## bcc vanadium metal
PBE results
cell volume per atom: 13.5 Å^3/atom
experimental value: volume 13.86 Å³/atom (diffraction)

## GaP (R-3m)
PBEsol results
remark: without LO-TO splitting
maximum zone-center phonon frequency (no LO-TO splitting): 459 cm^-1
experimental value: GaP (zinc blende, F-43m): highest zone-centre phonon 367 cm⁻¹ (Raman spectroscopy)